We ran diffusion Monte Carlo on cohesion (with LDA's fixed nodes, against r2SCAN+rVV10) on zirconium triselenide [P2_1/m] and found that its DMC correction to E_coh is -0.07 eV per atom.
We ran r²SCAN on lithium tungstate [C2/c] and found that its bulk modulus B is 18 GPa.
When copper diselenite [C2/c] is calculated with r²SCAN, the largest atomic magnetic moment is 0.64 μ_B, the net magnetization is 0.00 T and the energetic preference for ferromagnetism over the lowest-lying alternative ordering is -29 meV per magnetic atom. In experiments on it, the ordered moment is 0.52 μB (monoclinic, single crystal, for Cu, 6 K, single-crystal neutron diffraction).
When C15 HfMo2 is calculated with GGA-PBE, the ρ is 11.32 g cm⁻³, the ΔE vs. competing phases is -115 meV atom⁻¹, the cohesive energy Ec is 6.51 eV per atom and the DOS(EF) is 0.51 per eV per atom. Measurements on HfMo2 (phase not stated) find a density of 11.5 g/cm³ (approximate).